Computed values

1. PtHfGe (P-62m): GGA-PBEsol lowest zone-centre optic mode frequency (negative when imaginary) 20.26 cm⁻¹
2. CdZnCa8Ba2 (I4/mmm): HSE E_f -0.06 eV/atom
3. wurtzite cadmium sulfide (P6_3mc): DD-r2SCANH calculated lowest direct bandgap 2.560 eV; vs lab value: band gap 2.4 eV (greenockite)
4. beta-HfBaP2O8, (0001) in-plane biaxial strain of -1.5%: revPBE0 calculated lowest direct bandgap 7.216 eV
5. Au3AgLi4S4 (C2/m): SevenNet-l3i5 (machine-learned potential) (remark: without LO-TO splitting) highest phonon wavenumber at q = 0 (without LO–TO splitting) 374 cm⁻¹
6. Co4GaAlSn2 (Pmmm): GGA-PBEsol (remark: without LO-TO splitting) highest phonon wavenumber at q = 0 (without LO–TO splitting) 296 cm⁻¹
7. AgBa2P (R-3m): r²SCAN calculated band gap Eg 0.91 eV
8. NiAs-type SnPt, (0001) in-plane biaxial strain of -1.5%: revTPSS average volume per atom 19.5 Å³ per atom; vs lab value: unstrained SnPt (P63/mmc): volume 19.78 Å³/atom (diffraction)
9. lanthanum fluoride selenide (P-6m2): GGA-PBEsol effective mass of electrons 0.32 mₑ
10. TiSn3S3Se5 (P3m1), -0.8% uniaxial strain along [1-100]: HSE06+D3(BJ) (remark: doubtful: the cells may differ in a second way, such as a distortion that only some of them made, so their differences needn't come from the stated change) calculated band gap Eg 0.98 eV
11. Ge3Sn (P3m1): GFN1-xTB (tight binding) average volume per atom 26.3 Å³ per atom
12. rock-salt barium telluride (Fm-3m), (001) in-plane biaxial strain of -0.75%: r²SCAN calculated band gap Eg 1.96 eV
13. GaBa2O3Br (P4/nmm): r2SCAN+D3(BJ) ε(0) 15.7
14. TiCu2Ru (F-43m): HSEsol (remark: doubtful: the cell is unstable against strain in DFT) elastic constant C11 188.3 GPa, elastic constant C12 199.6 GPa, elastic constant C44 88.08 GPa
15. LaAuSO2 (P21), -3.6% biaxial strain in the (001) plane: G0W0+BSE (remark: doubtful) binding energy Eb of the lowest-energy direct exciton 0.799 eV
16. BiIn2Te (R-3m): optB86b-vdW E_f -0.11 eV/atom